Calculated properties

DFT (r2SCAN) gives the (100) surface of In5P2As3 (C2) (4.7 Å film) an E_vac − E_CBM of 4.37 eV. DFT (r2SCAN) gives neutral Te_i in AgPt2Te3 (P-3m1, no. 164) (36-atom cell) (remark: doubtful: a label or description may not fit the structure that was computed) a largest displacement magnitude among host-lattice atoms of 3.126 Å. AM05 gives MnRhBi3 (C2/m) a mean density of states in a window of roughly ±0.4 eV centred on E_F of 0.555 states/eV per atom, a spin polarisation near the Fermi level of -9.82 % and a largest atomic spin magnetic moment of 4.064 μ_B. rVV10 gives a sheet of MoSSe3W (Pmc21, no. 26) (2 layers) a cleavage energy E_cl of 0.48 J m⁻². BEEF-vdW gives Mg_Sc in AlNb2Sc (P4/mmm, no. 123) (1 in 8) (remark: doubtful: it includes the strain energy of another functional's geometry) a substitution energy of 0.67 eV. vdW-DF2 predicts that the Co5Cr(010) surface (Cm, no. 8) (6.2 Å film) (remark: doubtful) has a mean density of states in a window of roughly ±0.2 eV centred on E_F of 1.375 states/eV per atom. DFT-PBEsol gives the Al2IrLa(110) surface (Cmcm, no. 63) (7.8 Å film) a specific surface energy of 1.56 J m⁻². DFT (r2SCAN) predicts that Sb_Se in Mo2SSeTe2 (P1, no. 1) (1 in 6) (remark: doubtful: it includes the strain energy of another functional's geometry) has a substitution energy of 2.01 eV. DFT (r2SCAN) predicts that the PbS2SeSn2(110) surface (Cmc21, no. 36) (17.0 Å film) (remark: doubtful: the cells may differ in a second way, such as a distortion that only some of them made, so their differences needn't come from the stated change) has an ionisation energy of 4.76 eV. DFT (r2SCAN) predicts that AgCu2Sb2Sr (P-3m1, no. 164) has an a-axis length of 4.416 Å and a unit cell dimension c of 7.871 Å. DFT (r2SCAN) gives the (110) surface of FePt2Zn (P4/mmm) (3.9 Å film) (remark: doubtful) a spin polarisation near the Fermi level of -51.00 %. When undoped S2Zr (1T, P-3m1) is measured, the band gap is 1.7 eV. r2SCAN+D3(BJ) gives Se_S (site 1 of 2) in S2Zr (P63mc, no. 186) (1 in 16) a calculated maximum gap around the Fermi energy of 1.207 eV and a calculated occupied-unoccupied gap of 1.207 eV. DFT (r2SCAN) gives the Ag2Au6In(010) surface (C2/m, no. 12) (4.2 Å film) a ⟨d_NN⟩ of 2.837 Å, an extent of the slab's atomic coordinates along the surface normal of 2.588 Å and a minimum nearest-neighbour distance of 2.806 Å. hybrid DFT (HSE06) predicts that a neutral Ga vacancy in a sheet of GaBNP (32-atom cell) (remark: doubtful) has an E_vac − E_CBM of 5.56 eV. optB88-vdW gives Ga substituting for C in SrMgC2O6 (R-3) (1 in 8) a net spin magnetization integrated over the cell of 0.999 μ_B and a largest atomic spin magnetic moment of 0.142 μ_B. optB86b-vdW gives Bi substituting for V (site 2 of 2) in Zr3V3C (Fd-3m) (1 in 12) a mean density of states in a window of roughly ±0.4 eV centred on E_F of 1.217 states/eV per atom.